AuGaS2 (space group Ibam) / r2SCANh / theoretical direct band gap 1.73 eV / theoretical E_g (with SOC) 1.60 eV / mass density 6.06 g/cm³ / E_compound − E_competing phases -11 meV/atom
monoclinic (Se4)(SO3F)2 (space group No. 12) / HSE06+D3 / theoretical direct band gap 1.66 eV / mass density 3.46 g/cm³ / E_compound − E_competing phases -13 meV/atom
monoclinic Tl2SrSb4Si4O20 (space group No. 7) / HSE06 / theoretical direct band gap 4.32 eV
tetragonal aluminum arsenide (AlAs) (space group No. 136) / HSE06 / theoretical direct band gap 2.25 eV; vs experiment: AlAs (zincblende, F-43m): smallest direct gap = 3.03 eV (300 K, excitonic gap, high impurity content, photoluminescence)
monoclinic Tl5SrTiVS8 (space group No. 3) / HSE06 / theoretical direct band gap 2.42 eV / theoretical E_g (with SOC) 2.28 eV
rhombohedral cobalt rhodium selenide (CoRhSe3) (space group No. 148) / HSE06 / theoretical direct band gap 0.48 eV
sulvanite-type Cu3VTe4 (space group No. 215) / HSE06 / theoretical direct band gap 1.35 eV
zinc-blende GeC (space group No. 216) / HSE06 / theoretical direct band gap 4.59 eV / mass density 5.93 g/cm³ / E_compound − E_competing phases 385 meV/atom
Rb2Sn4TeCl8 (space group P-1) / HSEsol / theoretical direct band gap 2.77 eV / mass density 3.39 g/cm³
tetragonal BaLa2Mn4As4O2 (space group No. 139) / HSE06 / theoretical direct band gap 1.39 eV
hexagonal lithium niobium oxide (Li3Nb7O19) (space group No. 173) / HSE06 / theoretical direct band gap 4.15 eV / theoretical E_g (with SOC) 4.04 eV / mass density 4.83 g/cm³ / E_compound − E_competing phases 65 meV/atom
tetragonal DySF (space group No. 129) / HSE06 (remark: 4f levels left out) / theoretical direct band gap 2.16 eV
cubic K-Sr-Sn-Bi compound K4Sr12Sn7Bi12 (space group No. 218) / HSE06 / theoretical direct band gap 0.80 eV
GaAsHI (space group P3m1) / HSE06 / theoretical direct band gap 1.07 eV / theoretical E_g (with SOC) 0.74 eV
cubic Li-Nb-Ir-Ga compound LiNbIrGa (space group No. 216) / HSE06 / theoretical direct band gap 1.73 eV / theoretical E_g (with SOC) 1.02 eV
glaserite-type K3NaMo2O8 (space group No. 164) / HSE06 / theoretical direct band gap 6.06 eV
hexagonal scandium aluminum nitride (ScAl6N7) (space group No. 173) / HSE06 / theoretical direct band gap 5.43 eV
orthorhombic strontium palladium oxide (SrPdO3) (space group No. 62) / HSE06 / theoretical direct band gap 1.29 eV
InAl4N5 (space group I-4) / HSE06 / theoretical direct band gap 4.15 eV; vs experiment: Al0.8In0.2N (alloy, P63mc): band gap = 4.24 eV (film, along c, 300 K, spectroscopic ellipsometry)
TlPrTe2 (space group R-3m) / HSE06 (remark: 4f levels left out) / theoretical direct band gap 1.83 eV / theoretical E_g (with SOC) 0.87 eV
trigonal molybdenum oxide (MoO2) (space group No. 157) / HSE06 / theoretical direct band gap 2.32 eV / theoretical E_g (with SOC) 2.19 eV / mass density 5.13 g/cm³; vs experiment: MoO2 (P21/c): density = 6.47 g/cm³ (given as specific gravity)
orthorhombic LaAsSe (space group No. 62) / HSE06 / theoretical direct band gap 0.98 eV
rhombohedral scandium aluminum oxide (ScAlO3) (space group No. 160) / HSE06 / theoretical direct band gap 6.28 eV
monoclinic neodymium selenide (NdSe2) (space group No. 14) / HSE06 (remark: 4f levels left out) / theoretical direct band gap 1.21 eV / theoretical E_g (with SOC) 0.42 eV